First-principles data

compound, space group, case, method, remark, result, experiment
CaB₆ (calcium hexaboride), Pm-3m, "ε_biax = +2.4% in the (110) plane, all other strains zero", r2SCAN+rVV10, -, computed band gap 0.0 eV, "unstrained CaB6 (cubic hexaboride, Pm-3m): band gap = 1.15 eV (single crystal, ARPES combined with RIXS and x-ray absorption)"
B1 lead(II) sulfide, -, -, DFT-LDA, without LO-TO splitting, ω_max(Γ) 59 cm^-1, "highest zone-centre phonon = 65.04 cm⁻¹ (300 K, zone-centre TO phonon)"
K2V5O10, P1, -, PBE+U, -, average volume per atom 15 A^3/atom, -
Y2GeO5, C2/c, +1.2% biaxial strain in the (100) plane, DFT (PBEsol), -, electron band mass 0.46 mₑ, -
Ge₂As₂Te₅, P-3m1, pressure: 1 GPa, DFT-LDA, -, average volume per atom 26 A^3/atom, -
α-LiH2N, I-4, at 2 GPa, DFT (PBEsol), -, unit-cell parameter a 4.783 Å; unit cell dimension c 10.06 Å; D_calc 1.325 g cm⁻³; average nearest-neighbor distance 1.284 Å; shortest N–neighbor distance in the first coordination shell 1.030 Å; longest N bond length in the first coordination shell 1.032 Å, "LiH2N (tetragonal, I-4) at ambient pressure: a = 5.034, c = 10.256 Å, density = 1.178 g/cm³"
MoNb₃N₄, Pm-3m, -, revPBE, doubtful, density of states N(E) averaged over approximately E_F ± 0.2 eV 0.530 states/eV per atom, -
Ni₂LuSi₂, I4/mmm, -, DFT (PBEsol), -, formation energy per atom -0.9 eV/atom, -
RbOs2O6, Fd-3m, -, r2SCAN meta-GGA, doubtful: it includes the strain energy of another functional's geometry, formation energy per atom -1.3 eV/atom, -
KNbO3, Amm2, -, DFT (PBEsol), -, formation energy per atom -2.6 eV/atom, "formation enthalpy = -1336 kJ/mol (orthorhombic perovskite, powder, 298 K, oxide melt solution calorimetry with thermochemical cycle)"
AlGaSb₂, Cm, +2% (001) biaxial strain, AM05, -, average volume per atom 23 A^3/atom, -
Al₂CuNi, P4/mmm, -3% (110) biaxial strain, DFT (PBE), without LO-TO splitting, ω_max(Γ) 372 cm^-1, -
Si₂CGe, P3m1, -, GFN1-xTB (tight binding), -, average volume per atom 17 A^3/atom, -
alpha-silicon nitride, P31c, "ε_biax = +2.4% in the (10-10) plane, all other strains zero", PET-OMat-S (machine-learned potential), -, energy difference ΔE with respect to the unstrained lattice 19.55 meV/atom; average in-plane stress (tensile positive) 11.76 GPa, -
AlNiLa₂O₆, P4/mmm, -, DFT (PBEsol), -, density of states N(E) averaged over approximately E_F ± 0.2 eV 0.100 states/eV per atom; degree of spin polarisation around E_F 1.36 %, -
In₃PAs₂, P3m1, -, PET-OMAD-S (machine-learned potential), -, K_0 56 GPa, -
Ru₄YLaP₄, C2/m, -, MACE-MPA-0 (machine-learned potential), -, average volume per atom 16 A^3/atom, -
HfZrCr4N6, P3m1, -, PET-OMat-S (machine-learned potential), -, average volume per atom 10 A^3/atom, -
CoNbS4, -, "sheet, +1% uniaxial strain along a shortest lattice vector", MACE-MPA-0+D3(BJ) (machine-learned potential), -, energy difference ΔE with respect to the unstrained lattice 1.029 meV/atom; uniaxial membrane stress (negative in compression) 1.121 N/m, -
BaAl2TiO6, Imm2, -, DFT (PBE), -, average volume per atom 11 A^3/atom, -
Ir (iridium), -, -, DFT (PBEsol), -, average volume per atom 14 A^3/atom, volume = 14.15 Å³/atom (diffraction)
Pb4SSeTe2, C2/m, +1.5% uniaxial strain along [100], GFN1-xTB (tight binding), -, average volume per atom 27 A^3/atom, -
TiHfGe₂, Cmmm, fixed HfTiSi₂ cell, DFT-LDA, doubtful, mean Fermi speed 4.263 10⁵ m/s, -
PtTe₂ (platinum ditelluride), P-3m1, pressure: 4.5 GPa, DFT-LDA, -, ρ_0λ along c 15.80 10⁻¹⁶ Ω m², -